Task: estimate the HSE06 result for tetragonal Ba2CdWO6 (I4/m) (under an applied pressure of 4 GPa).
Answer: theoretical Eg (direct) 4.928 eV

In the lab, BiF3 (Fm-3m) shows a volume of 12.09 Å³/atom (295 K, diffraction).
Task: estimate the MACE-MPA-0+D3(BJ) (machine-learned potential) result for orthorhombic bismuth fluoride (BiF3) (Cmcm).
Answer: volume 14 Å^3/atom

Q: What does r2SCAN give for Ca2Al7GaO14 (P1)?
A: The largest normal-mode wavenumber at the simulation cell's Brillouin-zone center is 940.9 1/cm and the CaGa4O7–CaAl4O7 mixing energy (C2/c endmembers as reference) is 0.745 meV per atom.

Q: What does HSE06 give for Cd3ZnTe4 (R3m)?
A: The theoretical Eg (direct) is 1.538 eV.

Q: What does r2SCAN+rVV10 give for tetragonal AuPt2Sn (P4/mmm)?
A: The formation enthalpy is -0.2 eV atom⁻¹.

Q: What does PBEsol give for TiZr2N (Immm) (on the lattice of HfZr2N)?
A: The density of states within about 0.2 eV of the Fermi energy is 0.690 states/eV per atom and the average band velocity magnitude at EF is 3.025 10⁵ m/s.

Task: estimate the LDA result for orthorhombic ordered GaP0.25As0.25Sb0.5 (Pmm2).
Answer: lowest zone-centre optic mode frequency (negative when imaginary) 53.62 1/cm

Q: What does r2SCAN+rVV10 give for trigonal CsRbWF6 (P3m1)?
A: The density of states within about 0.2 eV of the Fermi energy is 1.556 states/eV per atom.